Computed values

When MoSi2 (molybdenum silicide) (space group P4/mmm, tetragonal) (on the lattice of FeSi2) is calculated with LDA, the density of states within about 0.2 eV of the Fermi energy is 0.644 states/eV per atom and the mean magnitude of the group velocity on the Fermi surface is 3.925 10⁵ m/s.

When TaNb3N4 (tantalum niobium nitride) (space group Cm, monoclinic) is calculated with optB88-vdW, the electron effective mass m* is 0.48 m₀.

We ran LDA on CoTlSi (cobalt thallium silicide) (space group P2_1/m, monoclinic) and found that its density of states within about 0.2 eV of the Fermi energy is 0.569 states/eV per atom.

We ran PET-OMat-S (machine-learned potential) on CdIn2GeN4 (space group I-42m, tetragonal) and found that its G_VRH is 54.11 GPa, its Young's modulus (Voigt–Reuss–Hill average) is 142.3 GPa, its elastic tensor component C11 is 181.9 GPa, its elastic tensor component C12 is 98.05 GPa, its elastic tensor component C13 is 111.2 GPa and its elastic tensor component C33 is 152.2 GPa.

When SrH2PbO2BrCl (space group Cm) (+3% uniaxial strain along [100]) is calculated with r2SCAN, the low-frequency dielectric constant is 12.5.

We ran PET-OMat-S (machine-learned potential) on intermetallic Rb2AgBi (space group Cmcm, orthorhombic) (remark: without LO-TO splitting) and found that its top zone-centre optical mode is 153 cm⁻¹.

When Li2CuGaF6 (lithium copper gallium fluoride) (space group C2/m, monoclinic) is calculated with HSE06, the calculated band gap is 4.27 eV.

When FeSi-type OsSi (space group P213) is calculated with LMBJ, the calculated minimum direct energy gap is 0.630 eV. As measured, OsSi (P213) has a band gap of 0.34 eV (direct).

We ran LDA on Cs2LiScCl6 (space group Fm-3m) and found that its volume is 24.4 Å³ per atom. Experiment gives Cs2LiScCl6 (R-3m) a volume of 27.66 Å³/atom (diffraction).

When TaNbN (tantalum niobium nitride) (space group P31m, trigonal) is calculated with MACE-MPA-0 (machine-learned potential) (remark: without LO-TO splitting), the top zone-centre optical mode is 577 cm⁻¹.

We ran MACE-MPA-0 (machine-learned potential) on NaLi2MoF6 (sodium lithium molybdenum fluoride) (space group R-3, rhombohedral) (-1.5% uniaxial strain along [0001]) and found that its elastic strain energy is 0.753 meV atom⁻¹ and its applied uniaxial stress (σ > 0 for tension) is -1.198 GPa.

When intermetallic Hf5Zn (space group P-62m, hexagonal) is calculated with HSE06, the volume is 21.5 Å³ per atom.